First-principles data

Task: estimate the PBEsol result for NaCrS2 (P-3m1).
Answer: bulk modulus 66 GPa

Q: What does PET-OMAD-S+D3(BJ) (machine-learned potential) give for MgCd2Te3 (P63mc)?
A: The bulk modulus is 42 GPa.

Task: estimate the r2SCAN result for cubic strontium hafnate (Pm-3m, #221).
Answer: bulk modulus 180 GPa

Task: estimate the r2SCAN result for BaCaNb2O6 (Fm-3m, #225) (using the BaSrNb2O6 cell parameters).
Answer: bulk modulus 178 GPa

Q: What does PET-OMAD-S (machine-learned potential) give for Ga5Al3N3As5 (P3m1, #156)?
A: The bulk modulus is 87 GPa.

Task: estimate the SCAN result for fcc rhodium.
Answer: bulk modulus 277 GPa
Measurements on it find a bulk modulus of 269 GPa.

Q: What does PET-MAD-S 1.6 (machine-learned potential) give for Ta4WZr2C7 (Cm, #8)?
A: The bulk modulus is 255 GPa.

Q: What does MACE-MPA-0 (machine-learned potential) give for Hf4ZrN5 (R-3m)?
A: The bulk modulus is 271 GPa.

Q: What does PET-OMAD-S (machine-learned potential) give for Zr3CN (R3m, #160)?
A: The bulk modulus is 154 GPa.

Q: What does AM05 give for rorisite (CaFCl) (P4/nmm)?
A: The bulk modulus is 55 GPa.

Task: estimate the MACE-MPA-0 (machine-learned potential) result for Y4AgHg2Ga (R-3m, #166).
Answer: bulk modulus 62 GPa

Task: estimate the SevenNet-l3i5 (machine-learned potential) result for CsRbLu2Se4 (P1, #1).
Answer: bulk modulus 35 GPa

Task: estimate the EAM (force field) result for Fe2Co3Ni3 (P-4m2, #115).
Answer: bulk modulus 160 GPa

Task: estimate the PBE result for B2NP (P3m1, #156).
Answer: bulk modulus 206 GPa

Q: What does MACE-MPA-0 (machine-learned potential) give for InGa2AlO6 (R3, #146)?
A: The bulk modulus is 184 GPa.

Q: What does PBEsol give for HfWC (P3m1, #156)?
A: The bulk modulus is 248 GPa.

Task: estimate the MACE-MPA-0 (machine-learned potential) result for Mo3Fe3Sn2 (R-3m, #166).
Answer: bulk modulus 182 GPa

Q: What does r2SCAN give for fcc platinum?
A: The bulk modulus is 272 GPa.
When it is measured, the bulk modulus is 278 GPa (compressibility).

Task: estimate the r2SCAN+D3(BJ) result for tellurium (Pm-3m, #221).
Answer: bulk modulus 57 GPa
In the lab, Te (P3121) shows a bulk modulus of 23 GPa (298 K, isothermal).

Q: What does MACE-MPA-0 (machine-learned potential) give for TiC (P63/mmc)?
A: The bulk modulus is 177 GPa.
In the lab, TiC (rock-salt, Fm-3m) shows a bulk modulus of 242 GPa.

Task: estimate the PET-OMat-S (machine-learned potential) result for AgCuCo (P3m1, #156) (remark: not the ground state).
Answer: bulk modulus 129 GPa

Q: What does MACE-MPA-0 (machine-learned potential) give for ordered Sc0.5In0.5N (R-3m, #166)?
A: The bulk modulus is 158 GPa.

Task: estimate the PBEsol result for Ba2PbTiO6 (Fm-3m, #225).
Answer: bulk modulus 147 GPa

Task: estimate the PET-OMat-S (machine-learned potential) result for nickel(II) sulfide (P42/mmc, #131) (using the PtS cell parameters).
Answer: bulk modulus 42 GPa
In the lab, unstrained NiS (phase not stated) shows a bulk modulus of 156 GPa.

Q: What does MACE-MPA-0 (machine-learned potential) give for ordered Mg0.4Hg0.6Te (Imm2, #44)?
A: The bulk modulus is 35 GPa.

Q: What does AM05 give for lanthanum nitride (Fm-3m, #225) (using the LaO cell parameters)?
A: The bulk modulus is 172 GPa.
As measured, LaN (rocksalt (B1), Fm-3m) has a bulk modulus of 135 GPa (powder, 300 K, high-pressure XRD).

Task: estimate the PET-OMAD-S (machine-learned potential) result for TaVN2 (Pmm2).
Answer: bulk modulus 308 GPa

Q: What does LDA give for InNaO (P4/mmm, #123)?
A: The bulk modulus is 66 GPa.

Q: What does PET-OMAD-S (machine-learned potential) give for Nb8CN7 (C2/m, #12)?
A: The bulk modulus is 296 GPa.

Task: estimate the GFN1-xTB (tight binding) result for PtCo3Si4 (R3, #146).
Answer: bulk modulus 146 GPa

Task: estimate the PBE result for ZrN (Fm-3m) (on the lattice of InN).
Answer: bulk modulus 181 GPa
Experimentally, unstrained ZrN (Fm-3m) has a bulk modulus of 248 GPa.

Task: estimate the r2SCAN result for Cs2TaNbO6 (P4/mmm, #123).
Answer: bulk modulus 188 GPa